GeBi2Te4 in R-3m, 2D slab, thickness of 2 layers by PBE+SOC (remark: doubtful: the gap is so narrow that the bands may be crossed or inverted) -> calculated direct band gap 0.038 eV [expt.: bulk GeBi2Te4 (R-3m): band gap = 0.18 eV]
ZrNCl in R-3m, 2D slab, thickness of 3 layers by HSEsol -> calculated direct band gap 3.203 eV [expt.: bulk ZrNCl (R-3m): smallest direct gap = 3.4 eV (at an unstated temperature, by optical absorption)]